Calculated properties

crystal, symmetry, case, theory, remark, result, observed
HfSi2N4, R3m, -2% biaxial strain in the (11-20) plane, GFN1-xTB (tight binding), -, effective mass of electrons 2.54 m_0, -
Mg2Zn3O5, "R-3m, #166", at 3 GPa, DFT (PBE), -, effective mass of electrons 0.26 m_0, -
CsKWF6, "F-43m, #216", -, DFT-LDA, -, volume per atom 16.9 Å^3/atom, -
WTiO4, Imm2, -, r²SCAN+D3(BJ)-ATM, doubtful: it includes the strain energy of another functional's geometry, formation energy per atom -2.44 eV/atom, -
MgZn3O4, "P3m1, #156", +2.4% biaxial strain in the (11-20) plane, PBE0@PBE, -, computed energy band gap 3.56 eV, "Mg0.25Zn0.75O (alloy, wurtzite, P63mc): band gap 3.8 eV (film, 300 K, optical absorption)"
InScO3, "R3c, #161", -, GLLB-SC, -, "computed direct gap Eg,dir 5.219 eV", -
CuScGaO4, "R3m, #160", -, BLYP, -, N(E) within ~0.2 eV of EF 0.440 states/eV per atom; spin polarisation near the Fermi level -67.52 %; highest spin moment of any atom 0.506 μ_B, -
FeCo2Ni, "P4/mmm, #123", -, r2SCAN meta-GGA, -, volume per atom 10.9 Å^3/atom, -
ThGa2, I41/amd, +0.8% biaxial strain in the (001) plane, DFT (PBEsol), without LO-TO splitting, maximum zone-center phonon frequency (no LO-TO splitting) 268 cm-1, -
MgCd2ZnS4, "P3m1, #156", "+1.5% biaxial strain in the (0001) plane, other dimensions held", DFT (PBEsol), -, lowest optical-branch frequency at the BZ center (negative for an imaginary mode) 36.37 cm-1; mean electronic dielectric constant ε∞ 5.616; direction-averaged n(0) 2.370, -
Ca2CdZnS4, "P4/mmm, #123", -, SevenNet-l3i5 (machine-learned potential), -, lowest optical-branch frequency at the BZ center (negative for an imaginary mode) -137.9 cm-1, -
PtAgCu2, P2, on the lattice of NiAgCu2, PW91, -, computed energy band gap 0.00 eV, -
NiNbO4, "P2/c, #13", -, HSE06 hybrid DFT, -, net magnetic moment μ 0.17 μB/atom, -
WMoGe2Si2, "C2/m, #12", -0.75% biaxial strain in the (010) plane, PET-OMAD-S (machine-learned potential), -, ΔE vs. the undeformed cell 2.120 meV atom⁻¹; mean in-plane normal stress in the tension-positive convention -3.282 GPa, -
Co2AlBi, "P21, #4", +1% uniaxial strain along [010], DFT (PBE), -, a 4.884 angstrom; b-axis lattice constant 5.014 angstrom; unit-cell parameter c 4.970 angstrom; ρ_calc 9.657 g/cm³; ⟨dNN⟩ 2.485 angstrom; shortest Al–neighbor distance in the first coordination shell 2.404 angstrom, -
zinc-blende NbN, -, -, DFT (PBEsol), -, formation energy per atom -0.87 eV/atom, NbN (hexagonal): formation enthalpy -56.8 kcal/mol
defect chalcopyrite ZnGa2S4, "I-4, #82", -, GLLB-SC, -, "computed direct gap Eg,dir 4.067 eV", -
ScTiN2, "P3m1, #156", -, r2SCAN meta-GGA, doubtful: it includes the strain energy of another functional's geometry, formation energy per atom -2.08 eV/atom, -
InAlSb2, "P-4m2, #115", -, DFT (PBEsol), -, volume per atom 31.5 Å^3/atom, -
Li2MgSb, "P63/mmc, #194", -, PW91, without LO-TO splitting, maximum zone-center phonon frequency (no LO-TO splitting) 380 cm-1, -
ScNi4Zn8, "I4/mmm, #139", -, DFT (PBE), -, a 8.460 angstrom; unit-cell parameter c 5.039 angstrom, -
LiMgPdSn, "F-43m, #216", -, DFT (PBEsol), -, volume per atom 16.6 Å^3/atom, volume 16.54 Å³/atom (diffraction)
SrLi4CTe, R3m, at 3 GPa, DFT (PBE), -, volume per atom 16.7 Å^3/atom, -
PtNiSi, "P3m1, #156", -, DFT (PBE), -, N(E) within ~0.2 eV of EF 0.394 states/eV per atom, -
WMo2ReS8, "P3m1, #156", +0.5% biaxial strain in the (0001) plane, PBE+D3(BJ), -, ε⊥ (normal to the (0001) plane) -0.238 %, -
moganite (SiO2), -, +1% uniaxial strain along [001], Vashishta (force field), -, volume per atom 12.9 Å^3/atom, "unstrained SiO2 (C2/c): volume 12.67 Å³/atom (298 K, diffraction)"
CuCo7, "P4/mmm, #123", -1% biaxial strain in the (001) plane, DFT (PBE), -, volume per atom 10.9 Å^3/atom, -
TaInSe2, "P-6m2, #187", +4.5% shear strain between [0001] and [1-100], DFT (PBEsol), -, ⟨dNN⟩ 2.664 angstrom; shortest Ta–neighbor distance in the first coordination shell 2.571 angstrom; first-shell Ta bond distance (max.) 2.573 angstrom, -
MoSeTe, -, sheet, DFT (PBE), -, mh* (harmonic average over directions) 0.707 m_0, -
alpha-LiAlO2, "R-3m, #166", -0.5% uniaxial strain along [0001], DFT (PBEsol), -, volume per atom 8.1 Å^3/atom, unstrained LiAlO2 (P41212): volume 10.52 Å³/atom (diffraction)
AuFeV2O7, "C2, #5", -, DFT (PBE), -, volume per atom 13.3 Å^3/atom, -
Sc4AlGaN6, "C2/m, #12", +0.8% biaxial strain in the (001) plane, DFT (PBEsol), -, first-shell N bond distance (max.) 2.324 angstrom; ε⊥ (normal to the (001) plane) -0.346 %, -